{"formula": "ZnMg6CaO8", "sg": "P4/mmm", "xc": "r²SCAN", "mean phonon frequency (Ca) [cm-1]": 330, "mean phonon frequency (Mg) [cm-1]": 312, "mean phonon frequency (Zn) [cm-1]": 188, "mean phonon frequency (O) [cm-1]": 411}
{"formula": "Ni4CdCs5F15", "sg": "P6_3/mmc", "xc": "r2SCAN+U", "mean phonon frequency (Cs) [cm-1]": 69, "mean phonon frequency (Cd) [cm-1]": 138, "mean phonon frequency (Ni) [cm-1]": 232, "mean phonon frequency (F) [cm-1]": 259}
{"formula": "InSc2S4", "sg": "Fd-3m", "xc": "r²SCAN", "mean phonon frequency (Sc) [cm-1]": 193, "mean phonon frequency (In) [cm-1]": 115, "mean phonon frequency (S) [cm-1]": 228}
{"formula": "RbS3", "sg": "P-1", "xc": "r2SCAN+rVV10", "mean phonon frequency (Rb) [cm-1]": 70, "mean phonon frequency (S) [cm-1]": 223}
{"formula": "BaMoO6Se", "sg": "P2_1/c", "xc": "r²SCAN", "mean phonon frequency (Ba) [cm-1]": 83, "mean phonon frequency (Mo) [cm-1]": 277, "mean phonon frequency (Se) [cm-1]": 259, "mean phonon frequency (O) [cm-1]": 432}
{"formula": "LaAsS", "sg": "Pnma", "xc": "r²SCAN", "mean phonon frequency [cm-1]": 160, "Debye temperature of the mean phonon frequency [K]": 307, "widest phonon gap [cm-1]": 0, "zero point energy [meV/atom]": 29.8, "isochoric specific heat at 298 K [J/(g K)]": 0.288}
{"formula": "Pb2Hg4O19N6", "sg": "Fd-3m", "xc": "r²SCAN", "mean phonon frequency (Pb) [cm-1]": 56, "mean phonon frequency (Hg) [cm-1]": 84, "mean phonon frequency (N) [cm-1]": 916, "mean phonon frequency (O) [cm-1]": 455}
{"formula": "GeO", "sg": "Pmn2_1", "xc": "r2SCAN+rVV10", "mean phonon frequency (Ge) [cm-1]": 184, "mean phonon frequency (O) [cm-1]": 402}
{"formula": "cubic Ti3Zn2O8", "xc": "r²SCAN", "mean phonon frequency (Zn) [cm-1]": 186, "mean phonon frequency (Ti) [cm-1]": 306, "mean phonon frequency (O) [cm-1]": 455}
{"formula": "GaPtU", "sg": "P-62m", "xc": "r²SCAN", "mean phonon frequency (U) [cm-1]": 92, "mean phonon frequency (Pt) [cm-1]": 93, "mean phonon frequency (Ga) [cm-1]": 151}
{"formula": "ZrCu2Ca2S5", "sg": "C2/m", "xc": "r²SCAN", "mean phonon frequency [cm-1]": 189, "Debye temperature of the mean phonon frequency [K]": 363, "widest phonon gap [cm-1]": 0, "zero point energy [meV/atom]": 35.2, "isochoric specific heat at 298 K [J/(g K)]": 0.502}
{"formula": "Ge3TeSe2", "sg": "P3m1", "xc": "r2SCAN+rVV10", "mean phonon frequency (Ge) [cm-1]": 115, "mean phonon frequency (Te) [cm-1]": 104, "mean phonon frequency (Se) [cm-1]": 115}
{"formula": "BaSi7P10", "sg": "P1", "xc": "r²SCAN", "mean phonon frequency (Ba) [cm-1]": 65, "mean phonon frequency (Si) [cm-1]": 350, "mean phonon frequency (P) [cm-1]": 292}
{"formula": "Ag2SiTe3", "sg": "Cmc21", "xc": "r2SCAN+rVV10", "mean phonon frequency (Ag) [cm-1]": 79, "mean phonon frequency (Si) [cm-1]": 304, "mean phonon frequency (Te) [cm-1]": 108}
{"formula": "AlLaGe", "sg": "I4_1md", "xc": "r²SCAN", "mean phonon frequency [cm-1]": 172, "Debye temperature of the mean phonon frequency [K]": 331, "widest phonon gap [cm-1]": 124, "zero point energy [meV/atom]": 32.1, "isochoric specific heat at 298 K [J/(g K)]": 0.292, "measured": "Debye temperature 436 K (LaPtSi-type tetragonal, calorimetric, heat capacity)"}
{"formula": "ScOI", "sg": "C2/m", "xc": "r2SCAN+rVV10", "mean phonon frequency (Sc) [cm-1]": 259, "mean phonon frequency (O) [cm-1]": 448, "mean phonon frequency (I) [cm-1]": 83}